First-principles data

- Pb6S2Te3Se (space group #8): GGA-PBEsol average volume per atom 29.8 Å³ per atom
- CuAl2-type NiTa2 (space group #140), lattice fixed to that of Ta2Si: HSE theoretical band gap 0.00 eV; vs observed: unstrained NiTa2 (C16, I4/mcm): band gap = 0 eV (a metal, no gap)
- Cs2Li4BrCl5 (space group I-42m): DFT-LDA hole effective mass (harmonic mean over directions) 1.370 mₑ, energy relative to the composition-weighted average of CsLi2Br3 and CsLi2Cl3 in their P-4m2 forms 6.948 meV atom⁻¹
- SnAg2MgS4 (space group #111), biaxially strained by -3% in the (001) plane: GGA-PBEsol frequency of the lowest Γ-point optical mode (negative values denote imaginary frequencies) 14.39 cm⁻¹
- Zn3MgS2Se2 (space group #160): r²SCAN average volume per atom 21.9 Å³ per atom
- GaCu2BS4 (space group #82), under uniaxial strain of +3% in the [100] direction: LC-ωPBE average volume per atom 16.1 Å³ per atom
- Ta2CrTiMn2 (space group C2/m): r²SCAN (remark: doubtful) electronic DOS in a window of about ±0.2 eV centered on the Fermi energy 0.633 states/eV per atom, spin polarisation in the vicinity of the Fermi level 36.55 %, maximum local spin moment 2.332 μ_B
- BeSnPAs (space group I212121): DFT-LDA Debye temperature (elastic) 384.1 K
- BaSi2 (space group #191), under uniaxial strain of -0.5% in the [11-20] direction: AM05 average volume per atom 24.3 Å³ per atom; vs observed: unstrained BaSi2 (P6/mmm): volume = 26.87 Å³/atom (diffraction)
- Ga2ZnSe4 (space group #111): HISS frequency of the lowest Γ-point optical mode (negative values denote imaginary frequencies) 81.71 cm⁻¹
- In3Ge (space group #139): r²SCAN (remark: doubtful) electronic DOS in a window of about ±0.2 eV centered on the Fermi energy 0.441 states/eV per atom
- Zn2PbCs2S4 (space group #12): BLYP (remark: doubtful: it includes the strain energy of another functional's geometry) E_f -0.87 eV per atom
- Fe2YSiGe (space group #107): PET-OMat-S (machine-learned potential) average volume per atom 15.5 Å³ per atom
- Al4PSb3 (space group Amm2): r²SCAN average volume per atom 27.0 Å³ per atom
- antiperovskite MgCo3C: GGA-PBEsol (remark: without LO-TO splitting) highest phonon wavenumber at q = 0 (without LO–TO splitting) 622 cm⁻¹
- HfZr2Co3Zn3In3 (space group Imm2), +1% biaxial strain in the (001) plane: r²SCAN lattice parameter a 4.541 Å, unit-cell edge length b 13.62 Å, length of lattice vector c 6.262 Å, density ρ 9.249 g cm⁻³, mean nearest-neighbor separation 2.741 Å, shortest Hf–neighbor distance in the first coordination shell 2.726 Å
- Ti2Ta2CN3 (space group #156): DFT-LDA magnetic moment per atom 0.01 μ_B/atom
- CuMoVTa (space group #216): r²SCAN density ρ 10.90 g cm⁻³, mean nearest-neighbor separation 2.685 Å, lattice parameter a 6.201 Å, mean distance d_avg of the 8 nearest atoms from the Cu site 2.685 Å
- Ba3Lu2S6 (space group I4/mmm): r²SCAN frequency of the lowest Γ-point optical mode (negative values denote imaginary frequencies) 33.14 cm⁻¹, orientationally averaged electronic relative permittivity εr,∞ 4.841, directionally averaged long-wavelength refractive index 2.200
- SrSe3 (space group #113): TASK effective mass of electrons 0.71 mₑ
- NbTa3Hf2C6 (space group #164): SevenNet-l3i5 (machine-learned potential) average volume per atom 11.7 Å³ per atom
- CaGeAs2O8 (space group C2/m): r2SCAN+D3(BJ) average volume per atom 12.2 Å³ per atom
- BaTeF6 (space group Fm-3m): GGA-PBEsol (remark: without LO-TO splitting) highest phonon wavenumber at q = 0 (without LO–TO splitting) 545 cm⁻¹
- ordered Zr0.2Ti0.8C (space group #87): r²SCAN density ρ 5.285 g cm⁻³, mean nearest-neighbor separation 2.155 Å, lattice parameter a 6.976 Å, length of lattice vector c 4.425 Å, mean distance d_avg of the 6 nearest atoms from the Zr site 2.247 Å
- CdC2N2Se2 (space group #15): DD-RSH-CAM theoretical band gap 4.62 eV
- CuGePS (space group #160): HSEsol theoretical minimum direct energy gap 0.759 eV
- Li4OBrI (space group #107): MGGAC effective mass of electrons 0.95 mₑ
- SnSi5 (space group #156): r²SCAN (remark: doubtful: the gap is so narrow that the bands may be inverted) hole effective mass (harmonic mean over directions) 0.195 mₑ
- GaZn3ScO6 (space group #160): MACE-MPA-0 (machine-learned potential) Voigt–Reuss–Hill shear modulus 51.62 GPa, VRH-averaged elastic modulus E 138.7 GPa, C11 228.6 GPa, C12 119.7 GPa, C13 97.77 GPa, C33 238.3 GPa
- Y4Lu (space group #87): HSE electronic DOS in a window of about ±0.2 eV centered on the Fermi energy 1.465 states/eV per atom
- TaH (space group #66): GGA-PBEsol electronic DOS in a window of about ±0.2 eV centered on the Fermi energy 0.237 states/eV per atom, average vF 6.673 10⁵ m/s, Voigt–Reuss–Hill shear modulus 76.59 GPa, VRH-averaged elastic modulus E 205.8 GPa, Hill-averaged Poisson ratio 0.344, polycrystalline P-wave velocity 4.624 km s⁻¹
- ScZrTi2P2 (space group I4mm): r²SCAN electronic DOS in a window of about ±0.2 eV centered on the Fermi energy 0.685 states/eV per atom, Voigt–Reuss–Hill shear modulus 87.70 GPa, VRH-averaged elastic modulus E 217.6 GPa, C11 218.0 GPa, C12 117.2 GPa, C13 76.07 GPa